DFT results

Within DFT (PBE), Ga5AlAs6 (C222) (-2% biaxial strain in the (001) plane) is found to have an average volume per atom of 23.4 Å³ per atom.
SnSi3O8 (C2/m) was studied in DFT (PBE), where its average volume per atom equals 9.1 Å³ per atom.
A sheet of BN was studied in DFT (LDA), where its minimum optical phonon frequency ω_min at the Γ point (imaginary modes negative) equals 827.2 1/cm.
Within PET-OMat-S+D3(BJ) (machine-learned potential), ε-gallium(II) telluride (remark: without LO-TO splitting) is found to have a highest Γ-point phonon frequency of 277 1/cm. Experimentally, GaTe (C2/m) has a highest zone-centre phonon of 284 cm⁻¹ (Raman scattering).
Within LAK, Ga3AlP2Bi2 (Amm2) is found to have a formation energy of -0.17 eV per atom.
Within PET-MAD-S 1.6 (machine-learned potential), Li6Sn5Al (P3m1) is found to have an average volume per atom of 20.1 Å³ per atom.
Within r²SCAN+rVV10, Mg2ZnCl6 (C2/m) (+2% biaxial strain in the (100) plane, other dimensions held) is found to have a calculated direct gap Eg,dir of 5.383 eV.
Within revPBE, PtPdNi2Si4 (Pm) is found to have a N(E) within ~0.2 eV of EF of 0.283 states/eV per atom.